Relaxed structures from a DFT study of interstitial Si in MgF2 (P42/mnm)

They can include metastable forms and reference structures, such as a clean host or a free molecule. Learned potentials proposed many of the starting structures, and made any amorphous part.

A periodic cell (F52Mg26Si, charge -4), relaxed in r2SCAN with forces of up to 0.19 eV/Å left:
79
Lattice="9.2388 0 -3.0447 0 4.6194 -9.1341 4.6194 9.2388 0" pbc="T T T"
Mg 11.545 11.561 -10.81
Mg 6.882 6.993 -10.736
F 10.257 8.248 -10.696
F 10.14 12.988 -10.72
F 8.374 5.604 -10.634
F 8.413 10.098 -10.623
F 10.564 10.793 -9.388
F 12.362 12.621 -9.355
F 7.594 8.011 -9.27
F 6.053 6.011 -9.188
F 6.005 10.579 -9.16
Mg 0.051 4.611 -9.05
Mg 4.725 4.555 -9.124
Mg 9.23 4.627 -9.124
F 1.503 5.93 -9.125
F 3.285 7.694 -9.13
Mg 4.627 9.142 -9.072
F 7.902 12.391 -9.105
Mg 9.51 9.126 -8.996
F 9.544 7.364 -8.149
Mg 11.761 11.522 -7.761
F 5.675 3.674 -7.679
Mg 2.432 6.763 -7.665
Mg 11.465 6.845 -7.748
F 8.359 10.082 -7.699
F 3.812 5.339 -7.622
F 8.193 5.372 -7.6
Mg 7.026 6.979 -7.646
F 5.506 8.237 -7.604
F 3.702 10.126 -7.6
Mg 6.949 11.445 -7.643
F 5.452 12.796 -7.608
Si 11.548 9.223 -6.842
F 1.562 5.727 -6.307
F 3.398 7.581 -6.281
F 6.25 10.302 -6.286
F 2.972 3.197 -6.101
F 7.809 3.265 -6.059
Mg 9.217 4.628 -6.05
F 10.674 5.936 -6.084
F 6.062 5.963 -6.089
F 7.845 7.848 -6.063
Mg 4.704 4.279 -6.008
Mg 9.195 9.425 -5.979
Mg 4.457 9.228 -5.915
F 5.149 2.154 -5.694
F 4.491 11.017 -5.004
Mg 11.542 7.129 -4.776
Mg 6.876 2.136 -4.717
F 3.631 5.377 -4.703
Mg 1.988 2.174 -4.618
Mg 6.936 6.898 -4.565
F 10.141 3.67 -4.542
F 0.953 3.87 -4.521
F 8.37 5.544 -4.542
F 5.607 8.337 -4.522
F 9.901 8.208 -4.362
F 8.081 10.062 -4.421
F 8.518 1.046 -4.312
F 5.661 3.938 -4.311
F 5.982 1.376 -3.057
F 3.139 3.19 -3.091
F 7.859 3.222 -3.052
F 10.61 6.028 -3.103
F 12.466 7.876 -3.124
Mg 9.264 4.595 -3.008
Mg 4.48 4.852 -2.985
F 6.198 5.952 -2.978
F 7.787 7.832 -2.956
Mg 9.134 9.264 -2.999
F 1.37 1.301 -2.918
Mg 4.617 9.007 -2.89
F 4.013 6.967 -2.754
F 5.419 3.702 -1.566
F 3.719 0.896 -1.451
Mg 2.322 2.306 -1.542
Mg 7.009 6.842 -1.476
F 3.486 5.278 -1.283
F 5.67 8.313 -1.345

A periodic cell (F52Mg26Si, charge -4), relaxed in r2SCAN with forces of up to 0.34 eV/Å left:
79
Lattice="9.2388 0 -3.0447 0 4.6194 -9.1341 4.6194 9.2388 0" pbc="T T T"
Mg 9.359 5.115 -12.05
F 9.655 7.01 -11.71
F 8.272 10.124 -10.767
Mg 11.582 11.453 -10.659
Mg 6.783 6.93 -10.607
F 10.171 12.922 -10.595
F 8.114 5.513 -10.469
F 10.272 8.669 -10.314
F 2.001 5.549 -9.359
Si 4.285 11.968 -9.214
Mg 4.453 4.597 -9.142
Mg 9.143 4.592 -9.095
F 5.887 6.016 -9.079
F 10.366 6.222 -9.073
F 3.134 7.821 -9.119
F 7.787 7.777 -9.089
Mg 4.472 9.396 -9.094
Mg 8.987 9.41 -9.065
F 6.547 10.027 -9.056
F 7.841 12.318 -9.114
F 10.449 10.787 -9.032
F 12.445 12.388 -8.971
Mg 6.587 11.578 -7.703
F 5.477 3.737 -7.589
F 8.203 5.467 -7.561
Mg 6.828 6.898 -7.582
Mg 11.402 6.924 -7.626
Mg 2.147 6.984 -7.615
F 10.079 8.412 -7.592
Mg 11.47 11.5 -7.569
F 3.688 5.564 -7.548
F 5.418 8.255 -7.548
F 12.871 10.051 -7.513
F 8.289 10.195 -7.408
F 3.368 9.786 -7.322
F 1.355 4.137 -7.181
F 7.766 3.212 -6.105
Mg 4.51 4.583 -6.097
Mg 9.196 4.573 -6.077
F 10.444 6.083 -6.135
F 7.816 7.755 -6.094
F 5.882 10.595 -6.07
F 3.271 3.074 -6.037
F 5.963 5.971 -6.039
F 3.221 7.639 -6.024
Mg 4.526 9.117 -5.998
Mg 9.204 9.197 -6.049
F 10.591 10.638 -6.025
F 10.165 3.658 -4.66
F 8.414 1.121 -4.611
Mg 2.258 2.221 -4.627
Mg 6.894 2.333 -4.558
F 5.471 3.688 -4.616
F 8.242 5.339 -4.579
F 3.548 5.421 -4.587
Mg 11.578 6.791 -4.585
F 5.52 8.242 -4.609
F 10.261 8.335 -4.648
F 0.902 3.733 -4.535
Mg 6.947 6.851 -4.511
F 8.27 10.002 -4.535
F 8.197 7.566 -3.271
F 3.295 3.001 -3.192
F 3.161 7.776 -3.197
F 6.034 1.342 -3.088
F 1.286 1.488 -3.122
Mg 4.536 4.526 -3.087
F 5.947 5.901 -3.099
F 10.508 5.931 -3.083
Mg 9.327 9.084 -3.071
F 7.519 3.345 -3.003
Mg 9.265 4.403 -2.955
Mg 4.628 9.087 -2.897
F 6.274 8.471 -2.211
F 3.233 5.051 -1.82
F 3.909 0.94 -1.67
Mg 2.379 2.252 -1.6
F 5.351 3.647 -1.494
Mg 6.651 6.795 -1.405

A periodic cell (F52Mg26Si, charge +3, atomic moments summing to 0.7 μB), relaxed in r2SCAN with forces of up to 0.22 eV/Å left:
79
Lattice="9.2388 0 -3.0447 0 4.6194 -9.1341 4.6194 9.2388 0" pbc="T T T"
Mg 6.917 6.99 -10.713
F 10.075 8.25 -10.707
Mg 11.545 11.587 -10.675
F 8.373 5.598 -10.636
F 8.373 10.217 -10.591
F 10.079 12.913 -10.63
Mg 4.702 4.725 -9.166
F 10.658 5.931 -9.151
F 6.119 6.024 -9.189
Mg 4.399 9.209 -9.214
Mg 9.454 9.241 -9.197
F 12.467 12.522 -9.171
Mg 9.186 4.674 -9.077
F 1.406 5.906 -9.121
F 3.128 7.804 -9.128
F 6.077 10.489 -9.124
F 10.779 10.621 -9.139
F 7.707 8.08 -8.952
F 7.694 12.608 -8.971
F 0.973 3.695 -7.621
F 5.506 3.737 -7.641
F 3.762 5.565 -7.623
F 8.41 5.559 -7.562
Mg 6.931 6.713 -7.617
Mg 2.255 6.881 -7.625
F 5.421 8.261 -7.623
F 10.13 8.267 -7.624
Mg 6.928 9.388 -7.626
F 3.758 10.184 -7.627
F 12.99 10.22 -7.581
F 8.596 10.273 -7.633
Mg 11.597 11.611 -7.613
Si 6.945 12.014 -7.631
F 3.086 3.36 -6.296
F 7.708 8.086 -6.295
F 7.809 3.323 -6.099
Mg 9.297 4.588 -6.061
Mg 4.708 4.708 -6.09
F 6.087 6.033 -6.065
F 10.672 5.97 -6.088
F 3.098 7.833 -6.106
F 6.085 10.489 -6.13
F 10.724 10.663 -6.111
Mg 4.402 9.216 -6.034
Mg 9.466 9.234 -6.047
F 8.323 0.971 -4.63
Mg 6.933 2.368 -4.588
F 0.911 3.625 -4.627
F 5.435 3.649 -4.623
F 3.706 5.503 -4.615
F 8.386 5.641 -4.598
Mg 2.3 6.865 -4.561
Mg 11.542 6.919 -4.57
Mg 6.939 6.981 -4.57
F 5.474 8.311 -4.62
F 8.369 10.175 -4.649
Mg 2.259 2.204 -4.468
F 10.109 3.657 -4.547
F 10.111 8.27 -4.523
Mg 9.105 0.099 -3.126
F 6.049 1.389 -3.062
F 7.782 3.312 -3.054
Mg 4.584 4.58 -3.082
Mg 9.227 4.662 -3.071
F 6.021 5.959 -3.125
F 3.163 7.862 -3.063
F 1.417 1.288 -3.003
F 3.167 3.194 -3.045
F 10.696 5.976 -3.028
F 7.773 7.891 -3.037
F 12.448 7.877 -3.036
Mg 4.596 9.194 -3.042
Mg 9.229 9.259 -3.038
F 3.72 5.568 -1.582
Mg 6.856 6.851 -1.637
F 3.723 0.924 -1.506
Mg 2.261 2.263 -1.506
F 5.472 3.705 -1.5
F 5.476 8.247 -1.465

A periodic cell (F128Mg64Si, charge +2), relaxed in r2SCAN:
193
Lattice="-9.2388 -9.2388 0 9.2388 -9.2388 0 0 -9.2388 12.1788" pbc="T T T"
Mg 0.001 -18.475 0.011
F -1.412 -15.236 0.032
F 3.218 -15.247 0.001
Mg -4.61 -13.855 0.007
Mg -0.021 -13.845 0.007
F 1.39 -12.473 0.003
F -1.44 -10.581 0.027
F 3.195 -10.624 0.006
F 7.833 -10.627 0.002
Mg 4.614 -9.24 0.026
F 6.029 -7.853 0.03
F 1.41 -7.839 0.023
F -1.44 -6.031 0.025
F 3.208 -5.99 0.003
F -3.194 -3.256 0.026
F 1.394 -3.256 0.003
Mg -2.369 -7.039 1.427
F -0.895 -17.552 1.538
Mg -2.31 -16.167 1.545
Mg 2.29 -16.151 1.504
F -3.715 -14.769 1.534
F 0.903 -14.764 1.523
F -5.508 -12.922 1.526
F 3.707 -12.934 1.452
Mg -6.941 -11.557 1.486
Mg 2.311 -11.554 1.499
Mg -2.346 -11.539 1.492
Mg 6.938 -11.525 1.52
F -3.841 -10.263 1.479
F -8.339 -10.163 1.529
F 0.883 -10.203 1.49
F 5.517 -10.16 1.54
F -5.565 -8.316 1.45
F 3.727 -8.306 1.535
Mg 2.339 -6.905 1.515
F -0.895 -3.695 1.537
F -0.888 -12.872 1.568
F -0.829 -8.27 1.59
F -3.718 -5.588 1.581
F 0.856 -5.56 1.563
F -3.186 -8.207 2.815
Mg -4.805 -9.281 2.934
Mg 0.007 -18.468 3.049
F 1.45 -17.091 3.049
Mg -4.618 -13.858 3.04
Mg 0.026 -13.872 3.042
Mg 4.544 -13.752 2.961
F -7.78 -12.459 3.047
F -3.189 -12.47 3.021
F 1.447 -12.488 3.043
F 6.019 -12.45 3.043
F -6.095 -10.642 3.045
F 3.211 -10.64 3.037
F 7.837 -10.623 3.048
Mg 0.201 -9.274 3.01
Mg 4.622 -9.225 3.05
F 1.507 -7.857 3.04
Mg 0.08 -4.512 3.033
F -3.21 -17.074 3.065
F -1.4 -15.229 3.057
F 3.26 -15.248 3.061
F 3.204 -5.969 3.056
F -1.54 -10.42 3.221
F -1.544 -5.746 3.196
F 0.901 -19.398 4.573
F 3.774 -17.559 4.572
F -0.883 -17.546 4.573
Mg -2.299 -16.158 4.574
Mg 2.316 -16.168 4.573
F 0.927 -14.779 4.573
F -3.692 -14.733 4.574
F 5.645 -14.505 4.571
F 3.731 -12.957 4.572
F -5.479 -12.896 4.573
F -0.846 -12.929 4.573
F 8.376 -12.878 4.57
Mg -2.335 -11.744 4.572
Mg 2.351 -11.577 4.573
Mg -6.936 -11.547 4.573
Mg 6.931 -11.493 4.572
F -3.786 -10.19 4.572
F 0.951 -10.241 4.574
F 5.506 -10.155 4.573
Mg -2.378 -8.886 4.569
F -0.565 -8.349 4.573
F 3.731 -8.309 4.574
Mg 2.349 -6.908 4.572
Si -2.328 -6.379 4.57
F 0.849 -5.547 4.569
F 7.698 -14.986 5.94
F -1.539 -10.423 5.923
Mg 0.08 -22.991 6.106
F -1.399 -19.862 6.097
F 3.145 -19.884 6.103
Mg -4.615 -18.464 6.096
Mg 0.009 -18.465 6.098
F -3.208 -17.073 6.084
F 1.452 -17.09 6.096
F -6.038 -15.208 6.09
F -1.396 -15.229 6.09
F 3.264 -15.249 6.081
Mg -4.62 -13.858 6.106
Mg 0.028 -13.871 6.103
F -7.783 -12.459 6.098
F -3.191 -12.47 6.125
F 1.451 -12.488 6.104
F 6.02 -12.449 6.101
F 3.216 -10.643 6.109
Mg 0.2 -9.276 6.136
F 1.504 -7.856 6.104
Mg 4.434 -18.522 6.21
Mg 4.546 -13.752 6.182
F -3.186 -8.206 6.324
F -0.897 -22.175 7.605
Mg -2.3 -20.763 7.625
F -3.718 -19.395 7.607
F 0.902 -19.398 7.617
F -5.513 -17.546 7.61
F -0.891 -17.547 7.609
Mg -2.308 -16.163 7.602
Mg 2.295 -16.151 7.64
Mg -6.903 -16.147 7.629
F -8.386 -14.801 7.579
F -3.716 -14.769 7.613
F 0.908 -14.762 7.621
F 5.526 -14.828 7.561
F -5.514 -12.925 7.62
F -0.886 -12.872 7.578
Mg 2.318 -11.556 7.647
F -0.834 -8.279 7.558
Mg 2.295 -20.797 7.66
F 3.677 -17.557 7.694
Mg 6.868 -16.285 7.718
F 3.713 -12.935 7.692
Mg -2.346 -11.542 7.655
F -3.839 -10.263 7.666
F 0.888 -10.204 7.655
Mg -0.025 -23.114 9.148
F -3.191 -21.731 9.119
F 1.388 -21.733 9.142
F -1.401 -19.864 9.142
Mg -4.623 -18.475 9.121
Mg 0.004 -18.47 9.135
F -7.832 -17.08 9.121
F -3.208 -17.087 9.117
F 1.398 -17.072 9.148
F 7.798 -15.277 9.12
F -6.036 -15.231 9.142
F -1.41 -15.23 9.115
F 3.226 -15.249 9.144
Mg -4.615 -13.856 9.138
Mg -0.014 -13.844 9.137
F 1.398 -12.474 9.143
F -1.438 -10.587 9.12
F 3.202 -10.625 9.141
F 3.172 -19.876 9.166
Mg 4.581 -18.515 9.207
F 6.012 -17.146 9.211
Mg 4.644 -13.875 9.176
F -3.193 -12.486 9.16
Mg 0.006 -9.225 9.165
Mg -2.309 -20.784 10.648
F -3.73 -19.418 10.628
F -5.537 -17.559 10.631
Mg -2.306 -16.168 10.616
F 0.876 -24.026 10.661
F -0.916 -22.182 10.661
F 3.72 -22.179 10.656
Mg 2.29 -20.802 10.671
F 0.888 -19.399 10.664
F 5.503 -19.425 10.695
F 3.701 -17.562 10.694
F -0.896 -17.54 10.659
F 8.34 -17.548 10.666
Mg -6.94 -16.166 10.657
Mg 2.304 -16.164 10.668
Mg 6.932 -16.173 10.71
F -3.711 -14.79 10.653
F 0.882 -14.783 10.661
F 5.533 -14.789 10.672
F -0.911 -12.94 10.661
F 3.728 -12.938 10.667
Mg 2.296 -11.563 10.654
Mg -2.311 -11.548 10.676
F 0.891 -10.162 10.662
Mg -4.656 -18.511 12.117
F -3.224 -17.141 12.114
Mg -4.601 -13.874 12.148
F 1.392 -26.312 12.176
F -3.19 -21.721 12.164
F -6.064 -19.872 12.159
Mg 0.005 -18.458 12.161
Mg -0.021 -13.874 12.175

A periodic cell (F128Mg64Si, charge +2), relaxed in r2SCAN with forces of up to 0.22 eV/Å left:
193
Lattice="-9.2388 -9.2388 0 9.2388 -9.2388 0 0 -9.2388 12.1788" pbc="T T T"
F 1.382 -12.518 0.007
F 1.356 -7.844 0.004
F 3.208 -6.041 0.01
Mg 4.591 -4.629 0
F 1.337 -3.191 0.008
F 1.098 -16.944 0.144
F -3.429 -7.704 0.159
F -1.008 -17.625 1.523
Mg -2.385 -16.175 1.522
Si 1.737 -16.175 1.521
F 0.649 -14.888 1.522
F -3.722 -14.75 1.521
F -5.564 -12.971 1.521
F -0.909 -12.981 1.521
F 3.69 -13.02 1.521
Mg -6.958 -11.576 1.521
Mg -2.285 -11.603 1.521
Mg 2.293 -11.568 1.52
Mg 6.914 -11.544 1.521
F -3.61 -10.198 1.522
F 0.907 -10.176 1.519
F -8.321 -10.08 1.522
F 5.521 -10.145 1.521
F -5.494 -8.68 1.518
F -0.937 -8.399 1.522
F 3.667 -8.368 1.521
Mg -4.984 -6.86 1.524
Mg -2.123 -6.907 1.521
Mg 2.29 -6.943 1.521
F -3.677 -5.458 1.521
F 0.873 -5.54 1.521
F -0.971 -3.757 1.521
F 1.101 -16.943 2.902
F -3.439 -7.701 2.875
F -3.256 -17.081 3.048
F -1.422 -15.27 3.047
Mg -4.649 -13.868 3.043
F 1.379 -12.515 3.033
F -7.905 -12.429 3.034
F 3.22 -10.701 3.044
F 7.821 -10.706 3.046
Mg 0.005 -9.273 3.049
Mg 4.59 -9.252 3.046
F 1.358 -7.841 3.037
F 3.206 -6.039 3.031
Mg -0.129 -18.568 3.058
Mg -0.119 -13.797 3.13
F -3.226 -12.466 3.056
F 6.016 -12.385 3.051
F -6.007 -10.741 3.056
F -1.375 -10.698 3.054
Mg -4.579 -9.442 3.081
F -1.396 -6.046 3.072
Mg -0.008 -4.616 3.053
Mg 4.654 -13.674 3.159
F 3.562 -15.285 3.267
F 0.931 -19.33 4.529
F 3.655 -17.643 4.501
F 0.954 -14.771 4.516
F -0.998 -8.359 4.521
Mg 2.296 -6.933 4.549
F -0.943 -17.592 4.56
Mg -2.347 -16.183 4.572
F -3.714 -14.764 4.553
F 5.626 -14.646 4.616
F -5.567 -12.97 4.557
F -0.938 -12.962 4.638
F 8.294 -12.967 4.569
F 3.687 -12.919 4.644
Mg -6.964 -11.574 4.577
Mg -2.311 -11.564 4.592
Mg 2.278 -11.541 4.59
Mg 6.926 -11.539 4.609
F 0.894 -10.151 4.568
F -3.66 -10.133 4.605
F 5.528 -10.142 4.566
F 3.671 -8.355 4.558
Mg -2.328 -6.894 4.598
F 0.905 -5.519 4.56
Mg 2.412 -16.112 4.667
F 1.355 -21.68 6.089
F -1.375 -19.879 6.093
Mg 0.002 -18.462 6.098
Mg 4.595 -18.485 6.109
F -3.25 -17.075 6.089
F 1.403 -17.044 6.069
F 5.958 -17.043 6.064
F -6.018 -15.276 6.064
F -1.378 -15.293 6.069
Mg -4.635 -13.86 6.067
Mg 0.002 -13.886 6.124
Mg 9.226 -13.866 6.087
F 1.373 -12.466 6.095
F -3.247 -12.445 6.087
F 6.003 -12.415 6.115
F -6.03 -10.647 6.071
F -1.392 -10.644 6.088
F 3.202 -10.639 6.097
Mg -0.026 -9.227 6.083
Mg 4.6 -9.244 6.083
F 1.36 -7.829 6.061
F -1.386 -6.049 6.106
F 3.272 -15.255 6.161
Mg 4.64 -13.825 6.157
F -0.931 -22.208 7.606
Mg -2.306 -20.777 7.622
Mg 2.292 -20.783 7.605
F -3.706 -19.37 7.608
F 0.914 -19.361 7.611
F -5.562 -17.585 7.609
F -0.933 -17.571 7.612
F 3.677 -17.584 7.609
Mg -6.935 -16.177 7.562
Mg -2.325 -16.171 7.599
Mg 6.913 -16.172 7.622
F -8.317 -14.775 7.6
F 0.921 -14.774 7.621
F -3.687 -14.746 7.576
F 5.549 -14.749 7.645
F -0.934 -12.97 7.615
F -5.552 -12.945 7.576
F 3.686 -12.946 7.646
Mg -2.305 -11.537 7.598
Mg 2.291 -11.544 7.616
F -3.707 -10.131 7.61
F 0.915 -10.12 7.607
F -0.932 -8.332 7.61
Mg 2.301 -16.177 7.657
Mg 0.005 -23.125 9.097
F -3.243 -21.685 9.133
F 1.375 -21.705 9.126
F -1.392 -19.882 9.133
F 3.202 -19.878 9.124
Mg -4.642 -18.487 9.109
Mg -0.025 -18.468 9.137
Mg 4.6 -18.483 9.136
F 5.989 -17.076 9.13
F -5.963 -15.253 9.057
F -1.385 -15.289 9.116
Mg -0.013 -13.866 9.135
Mg -4.595 -13.823 9.064
F -3.234 -12.414 9.105
F 1.356 -12.44 9.132
F -1.373 -10.637 9.127
F 3.21 -10.648 9.149
Mg 0.007 -9.22 9.123
F 1.361 -17.069 9.158
F -7.829 -17.043 9.152
F -3.281 -17.044 9.154
F 3.223 -15.277 9.156
F 7.861 -15.292 9.151
Mg 4.605 -13.86 9.155
F -0.934 -22.2 10.582
F 3.688 -22.157 10.577
Mg -2.31 -20.804 10.628
Mg 2.278 -20.78 10.631
F -3.658 -19.373 10.612
Mg 6.892 -16.184 10.648
Mg -6.818 -16.109 10.553
Mg -2.329 -16.137 10.625
F -3.611 -14.645 10.604
Mg 2.276 -11.574 10.644
Mg -2.311 -11.538 10.611
F 0.959 -24.012 10.707
F 0.893 -19.391 10.652
F 5.528 -19.381 10.654
F -5.579 -17.643 10.719
F -0.998 -17.6 10.695
F 3.674 -17.594 10.662
F 8.299 -17.59 10.662
Mg 2.295 -16.173 10.671
F 0.908 -14.756 10.661
F 5.527 -14.761 10.668
F -0.943 -12.966 10.652
F 3.674 -12.969 10.664
F 0.931 -10.092 10.693
F -5.672 -15.288 11.956
Mg -0.118 -23.035 12.09
Mg 4.656 -22.914 12.063
Mg -4.574 -18.681 12.137
F -1.422 -24.509 12.174
F -3.225 -21.705 12.165
F 6.018 -21.624 12.169
F -6.005 -19.979 12.166
F -1.376 -19.94 12.169
F 3.219 -19.938 12.177
Mg 9.111 -18.568 12.164
Mg 0.001 -18.513 12.17
Mg 4.59 -18.49 12.175
F 5.982 -17.079 12.174
F -1.394 -15.285 12.15
Mg -0.007 -13.854 12.168
F -1.416 -10.706 12.175

A periodic cell (F52Mg26Si, charge +3, atomic moments summing to 0.6 μB), relaxed in r2SCAN with forces of up to 0.39 eV/Å left:
79
Lattice="9.2388 0 -3.0447 0 4.6194 -9.1341 4.6194 9.2388 0" pbc="T T T"
F 8.798 5.838 -10.675
Si 10.414 6.498 -10.672
Mg 6.755 7.095 -10.676
F 10.002 8.088 -10.667
F 8.289 10.063 -10.673
Mg 11.441 11.453 -10.684
F 10.19 12.948 -10.703
F 1.176 6.081 -9.278
Mg 4.639 4.451 -9.201
F 7.839 7.8 -9.185
Mg 4.552 9.442 -9.217
F 7.89 12.331 -9.184
F 12.418 12.361 -9.206
F 3.364 7.793 -9.141
Mg 9.135 9.306 -9.073
F 10.567 10.598 -9.149
F 5.935 10.776 -9.139
Mg 9.219 4.327 -9.015
F 10.424 6.063 -9.021
F 5.817 6.171 -9.037
F 0.958 3.887 -7.653
F 3.659 5.228 -7.654
F 8.267 5.388 -7.677
F 10.146 8.342 -7.665
F 5.536 8.418 -7.652
F 5.597 3.695 -7.648
Mg 7.104 6.922 -7.629
Mg 4.256 6.987 -7.617
F 3.633 10.108 -7.625
F 8.226 10.086 -7.567
F 12.898 10.141 -7.598
Mg 11.515 11.495 -7.602
Mg 6.952 11.568 -7.629
F 5.762 6.176 -6.32
F 10.581 6.049 -6.164
F 3.239 3.142 -6.086
F 7.862 3.159 -6.099
Mg 4.66 4.441 -6.078
Mg 9.242 4.583 -6.087
F 3.352 7.809 -6.119
F 7.861 7.793 -6.107
Mg 9.243 9.222 -6.077
Mg 4.606 9.407 -6.061
F 10.578 10.655 -6.087
F 5.918 10.803 -6.127
F 3.68 5.513 -4.682
F 8.195 5.511 -4.689
Mg 2.344 2.266 -4.555
Mg 6.924 2.265 -4.576
Mg 11.449 6.911 -4.608
Mg 6.883 6.993 -4.594
F 10.153 8.347 -4.566
F 5.554 8.423 -4.629
F 8.299 10.098 -4.569
F 12.894 10.065 -4.561
F 0.97 3.679 -4.504
F 5.583 3.725 -4.546
F 10.163 3.744 -4.534
Mg 2.382 7.004 -4.541
Mg 9.08 4.694 -3.167
F 3.283 3.214 -3.083
Mg 4.577 4.688 -3.111
F 10.543 5.97 -3.068
F 5.977 6.063 -3.111
F 7.879 7.782 -3.07
Mg 9.217 9.233 -3.055
Mg 4.633 9.268 -3.076
F 1.404 1.43 -3.02
F 6.038 1.387 -2.974
F 7.827 3.195 -3.044
F 12.414 7.727 -3.026
F 3.246 7.841 -3.025
Mg 2.386 2.382 -1.58
F 3.606 5.548 -1.6
Mg 6.934 6.899 -1.582
F 5.589 8.327 -1.609
F 3.685 0.876 -1.484
F 5.493 3.879 -1.53
Mg 4.544 8.987 -0.18

A periodic cell (F128Mg64Si), relaxed in r2SCAN:
193
Lattice="-9.2388 -9.2388 0 9.2388 -9.2388 0 0 -9.2388 12.1788" pbc="T T T"
Mg -4.6 -13.874 0.006
F 3.234 -10.683 0.001
Mg 4.622 -9.259 0
Mg 9.136 -9.262 0.014
F 1.407 -7.856 0.007
F -1.419 -6.019 0.022
F 3.236 -6.036 0.006
Mg 0.004 -4.628 0.001
F -3.17 -3.204 0.021
F 1.413 -3.249 0.009
Si 1.137 -16.512 1.496
Mg -2.29 -16.254 1.523
Mg 3.51 -15.861 1.512
F -3.676 -14.779 1.521
F 0.771 -14.607 1.531
F -5.508 -12.953 1.521
F 3.704 -13.041 1.517
F -0.93 -12.909 1.525
Mg -6.926 -11.56 1.521
Mg -2.295 -11.564 1.52
Mg 2.309 -11.575 1.521
Mg 6.997 -11.487 1.522
F -8.351 -10.181 1.53
F -3.651 -10.217 1.518
F 0.923 -10.17 1.522
F 5.49 -10.205 1.522
F -5.248 -8.431 1.519
F -0.892 -8.362 1.521
F 3.694 -8.368 1.521
Mg -2.268 -6.985 1.521
Mg 2.324 -6.942 1.52
F -3.895 -5.684 1.521
F 0.91 -5.556 1.521
F -0.91 -3.734 1.52
F -1.448 -18.056 1.553
Mg -0.118 -18.523 3.04
Mg -4.598 -13.874 3.035
F -7.827 -12.485 3.037
F 6.06 -12.448 3.019
F -6.006 -10.655 3.045
F 3.236 -10.686 3.042
Mg 0.019 -9.256 3.05
Mg 4.622 -9.26 3.043
F 1.408 -7.855 3.033
F -1.419 -6.02 3.018
F 3.239 -6.036 3.034
Mg 0.006 -4.628 3.041
F -3.305 -17.034 3.079
F -1.406 -15.267 3.063
Mg -0.069 -13.795 3.1
F -3.2 -12.465 3.058
F 1.397 -12.454 3.064
F 7.899 -10.789 3.121
F -1.384 -10.649 3.057
Mg -4.548 -9.336 3.085
F -3.194 -7.855 3.063
Mg 4.683 -13.732 3.152
F 3.416 -15.184 3.309
F 1.291 -17.195 3.461
F -5.521 -12.949 4.548
Mg 2.326 -6.944 4.545
F 0.859 -19.466 4.588
F -1.021 -17.647 4.595
F 3.758 -17.58 4.568
Mg -2.333 -16.18 4.574
F -3.693 -14.753 4.57
F 0.935 -14.735 4.567
F 5.621 -14.7 4.614
F 8.323 -13.011 4.586
F -0.916 -12.938 4.62
F 3.75 -12.888 4.64
Mg -6.94 -11.56 4.561
Mg -2.299 -11.553 4.58
Mg 6.953 -11.583 4.612
Mg 2.31 -11.539 4.59
F -3.679 -10.171 4.609
F 0.921 -10.15 4.572
F 5.546 -10.177 4.561
F 3.696 -8.371 4.564
F -0.896 -8.329 4.56
Mg -2.285 -6.925 4.583
F 0.919 -5.554 4.551
Mg 2.35 -16.158 4.657
F -1.384 -19.908 6.12
Mg 0.008 -18.49 6.079
Mg 4.624 -18.478 6.107
F -3.239 -17.075 6.1
F 6.025 -17.072 6.091
F -5.997 -15.266 6.054
F -1.375 -15.28 6.078
Mg -4.611 -13.852 6.067
Mg 0.02 -13.876 6.111
Mg 4.643 -13.859 6.141
F -7.819 -12.489 6.088
F -3.212 -12.456 6.09
F 1.408 -12.463 6.102
F 6.032 -12.467 6.121
F -6.018 -10.638 6.076
F -1.383 -10.635 6.084
F 3.222 -10.636 6.106
Mg 4.636 -9.259 6.08
Mg 0.01 -9.236 6.097
F 1.41 -7.846 6.061
F -1.366 -6.049 6.108
Mg 0.023 -4.644 6.088
F 1.41 -17.081 6.156
F 3.252 -15.256 6.154
F -0.892 -22.213 7.612
Mg -2.285 -20.802 7.627
Mg 2.316 -20.791 7.596
F -3.692 -19.404 7.604
F 0.918 -19.4 7.614
F -5.51 -17.58 7.593
F -0.907 -17.585 7.608
F 3.719 -17.575 7.625
Mg -6.902 -16.181 7.558
Mg -2.293 -16.179 7.598
Mg 6.941 -16.179 7.622
F -8.298 -14.782 7.598
F -3.678 -14.762 7.578
F 0.932 -14.779 7.621
F 5.55 -14.77 7.642
F -0.899 -12.964 7.614
F -5.514 -12.941 7.583
F 3.72 -12.944 7.636
Mg -2.288 -11.547 7.594
Mg 2.315 -11.549 7.626
F -3.7 -10.153 7.609
F 0.917 -10.157 7.608
F -0.906 -8.339 7.614
Mg 2.323 -16.18 7.655
F -7.817 -17.079 9.048
Mg 0.029 -23.127 9.115
F -3.21 -21.706 9.132
F 1.416 -21.712 9.122
F -1.38 -19.884 9.135
F 3.22 -19.873 9.115
Mg -4.599 -18.488 9.107
Mg 0.008 -18.481 9.125
Mg 4.632 -18.493 9.139
F -3.202 -17.078 9.123
F 6.001 -17.076 9.124
F -1.361 -15.287 9.114
F 7.861 -15.277 9.141
F -5.975 -15.249 9.056
Mg -4.586 -13.851 9.079
Mg 0.02 -13.877 9.134
F -3.204 -12.452 9.102
F 1.423 -12.493 9.129
F -1.395 -10.645 9.099
F 3.223 -10.638 9.146
Mg 0.015 -9.242 9.147
F 1.405 -17.087 9.156
F 3.23 -15.265 9.161
Mg 4.619 -13.855 9.152
Mg -6.865 -16.165 10.549
F -0.906 -22.182 10.603
F 3.758 -22.121 10.58
Mg -2.294 -20.802 10.64
Mg 2.313 -20.78 10.632
F -3.671 -19.419 10.611
F 0.92 -19.393 10.649
F -5.442 -17.572 10.633
F 8.238 -17.622 10.636
Mg -2.284 -16.166 10.636
Mg 6.907 -16.175 10.648
F 5.535 -14.76 10.649
F -3.605 -14.694 10.601
F -0.913 -12.997 10.638
Mg -2.278 -11.565 10.612
F 0.831 -10.261 10.624
F 0.936 -23.996 10.667
F 5.54 -19.412 10.658
F -0.896 -17.574 10.662
F 3.697 -17.604 10.657
Mg 2.322 -16.183 10.673
F 0.915 -14.792 10.67
F 3.714 -12.949 10.673
Mg 2.295 -11.56 10.659
F -7.855 -17.288 11.706
F -5.804 -15.184 11.896
Mg -0.067 -23.037 12.13
Mg -4.547 -18.575 12.128
F 5.95 -17.045 12.146
Mg -4.545 -13.728 12.064
F -1.352 -10.756 12.111
F -1.425 -24.485 12.161
F -3.198 -21.709 12.163
F 1.4 -21.698 12.158
F -6.007 -19.893 12.174
F -1.379 -19.895 12.164
Mg 0.019 -18.498 12.173
F -3.191 -17.092 12.159
